AcMnGe in I41md by r2SCAN with spin-orbit coupling in second variation → r2SCAN m_orb at the site with the largest local moment -0.009 Bohr magnetons
UAu5 in F-43m by DFT (r2SCAN) → mean atomic volume 20.0 Å3/atom
Lu4Bi3 in I-43d by DFT (r2SCAN) → mean atomic volume 27.7 Å3/atom
K2P4S11 in P1 by DFT (r2SCAN) → electronic contribution to the dielectric constant from r2SCAN 4.97
Zr2N2Te in I4/mmm, compare: structure by DFT (PBEsol) → PBEsol band gap 0.00 eV
KTcF4 in P21/c by a study of an altermagnet's splitting in HSE06 (with r2SCAN+rVV10's k-mesh correction) → average altermagnetic splitting ⟨ΔE⟩ from HSE06 0.029 eV
Li2NiF5 in Immm by r2SCAN+U → density 3.17 g/cm³
LaNi9Si4 in I4/mcm by DFT (r2SCAN) → calculated band gap Eg 0.00 eV; vs experiment: band gap 0 eV (a metal, no gap)
Ti2Os in I4/mmm by r2SCAN+rVV10 → net spin moment 0.00 μ_B/atom
RbVCl3 in P63/mmc by hybrid DFT (HSE06) → calculated band gap Eg 4.40 eV
Ti2PbC MAX phase by r2SCAN+rVV10 → ΔHf -0.71 eV per atom
K2NiSb2 in Cmcm by DFT (r2SCAN) → ΔHf -0.33 eV per atom
V2BO4 in Fd-3m by DFT (PBE) → density 5.05 g/cm³, ΔE vs. competing phases 70 meV per atom, E_coh per atom 6.39 eV per atom, electronic DOS g(EF) 0.52 per eV per atom
ScAlO3 in R-3 by DFT (PBE) → mean atomic volume 10.3 Å3/atom; vs experiment: ScAlO3 (Pnma): volume 9.30 Å³/atom (293 K, diffraction)
NaLi3TiO4 in P-43m by r2SCANh → calculated band gap Eg 6.00 eV
LiCuSc2Se4 in R-3m by r2SCAN+rVV10 → mean atomic volume 19.6 Å3/atom